DFT results

Crystal; Space group; System; Method; Volume per atom [A^3/atom]; experiment
TaZn; P4/mmm, no. 123; -; r2SCAN+SOC; 16; -
zircon-type HfSiO4; -; -1% isotropic strain within the (110) plane; DFT-LDA; 10; unstrained HfSiO4 (I41/amd): volume = 10.73 Å³/atom (diffraction)